- NaBC₂O₆ (C2): hybrid DFT (HSE06) V/N 12 Å3/atom
- Fe₂CrBr₆ (Pnnm): r2SCAN+U+rVV10 formation energy per atom -0.8 eV per atom
- FePt3 (I4/mmm): DFT (r2SCAN) calculated density 18.09 g/cm³, E_compound − E_competing phases 49 meV atom⁻¹, cohesive energy per atom 5.68 eV per atom, DOS at the Fermi level 0.78 per eV per atom [lab value: FePt3 (isoferroplatinum, Pm-3m): density 18.42 g/cm³ (calculated from X-ray cell)]
- AgCN (R3m): DFT (r2SCAN) calculated density 4.07 g/cm³, E_compound − E_competing phases 475 meV atom⁻¹, cohesive energy per atom 4.62 eV per atom [lab value: density 3.95 g/cm³ (given as specific gravity)]
- AgNiF₃ (Pmn2₁): r2SCAN+U calculated density 5.87 g/cm³, E_compound − E_competing phases 54 meV atom⁻¹
- PbGeO3 (Pm-3m): hybrid DFT (HSE06) V/N 11 Å3/atom [lab value: PbGeO3 (R-3): volume 17.08 Å³/atom (293 K, diffraction)]
- Gd2Co3Ga (R-3m): DFT (r2SCAN) calculated density 9.16 g/cm³, E_compound − E_competing phases 57 meV atom⁻¹, cohesive energy per atom 4.41 eV per atom, DOS at the Fermi level 0.58 per eV per atom
- Li₈Sn (R3̄): DFT (r2SCAN) formation energy per atom -0.2 eV per atom
- CsCr3Se3S2 (P21/m): DFT (PBE) calculated density 4.96 g/cm³, E_compound − E_competing phases -5 meV atom⁻¹, cohesive energy per atom 3.76 eV per atom
- KRaSeF (P4/nmm): hybrid DFT (HSE06) calculated Eg^dir 3.06 eV, calculated density 5.17 g/cm³, E_compound − E_competing phases 108 meV atom⁻¹
- Bi₃O₄Cl (C2/c): DFT (r2SCAN) calculated Eg^dir 3.07 eV
- Li₂SrSnO₄ (I4̄2m): DFT (r2SCAN) formation energy per atom -2.3 eV per atom